Calculated properties

Formula & Space group & Theory & Result & expt. \\
\hline
La$_2$S$_5$Sn & Pbam & GW (G0W0@r2SCAN) & calculated energy band gap 0.71 eV & - \\
BeLiSb & P6$_3$mc & AFQMC on cohesion (with the RPA's size correction) & atomisation energy per atom calculated with AFQMC 3.03 eV atom⁻¹; correlation share of E$_{coh}$ 44 % & - \\
Rb2NaYH6 & Fm-3m & PBE & formation energy per atom -0.26 eV atom⁻¹ & - \\
GdIr2Ge2 & I4/mmm & r2SCAN & maximum magnetic moment on an individual atom 7.12 μB; saturation magnetic polarisation J$_s$ 0.00 T; unsigned degree of spin polarisation at E$_F$ 0.0 %; magnetic energy difference ΔE = E$_{other}$ − E$_{FM}$ (lowest-energy other order) -24 meV per magnetic atom & - \\
Cl$_2$FeI$_4$Th & C2/c & r2SCAN+U & formation energy per atom -1.34 eV atom⁻¹ & - \\
O$_5$Sr$_2$W & C2/m & r2SCAN & energy release (−ΔE) on reactive uptake of CO$_2$ 2.01 eV per molecule; gravimetric CO$_2$ uptake in the first step 10.0 % & - \\
I$_7$O$_2$P$_3$ & Pm & optB86b-vdW & theoretical density 3.79 g/cm3; formation energy with respect to competing phases 131 meV atom⁻¹ & - \\
Pt$_2$Se$_3$Tl & R$\bar{3}$m & r2SCAN+rVV10 & net magnetization 0.00 μ_B/atom & - \\
EuO & Fm-3m & HSE06 & cell volume per atom 16.8 Å³ per atom & volume = 17.01 Å³/atom (diffraction) \\
B$_4$Ir$_4$Y & P4$_2$/nmc & r2SCAN & net magnetization 0.00 μ_B/atom & - \\
Cs$_2$F$_5$Rh & P4/mmm & r2SCAN+rVV10 & cell volume per atom 21.1 Å³ per atom & - \\
BaCu$_2$O$_3$ & Pmma & r2SCAN+rVV10 & cell volume per atom 14.7 Å³ per atom & - \\
Li$_8$Pb$_4$Zn$_3$ & P$\bar{4}$3m & the learned potential PET-MAD, at its own relaxed structure and not DFT's & equilibrium volume V$_0$ from a machine-learned potential 18.65 Å³ per atom; formation energy predicted by a machine-learning potential -0.288 eV atom⁻¹; energy with respect to competing phases using a machine-learning interatomic potential 36 meV atom⁻¹ & - \\
CuGaTe$_4$Zn$_2$ & I$\bar{4}$ & r2SCAN+rVV10 & net magnetization 0.00 μ_B/atom & - \\
BiGdNb$_2$O$_8$ & C2 & r2SCAN & formation energy per atom -2.85 eV atom⁻¹ & - \\
Li5CuAs2 & Pmmn & HSE06 & calculated smallest valence-to-conduction band separation at the same k-point 1.46 eV & - \\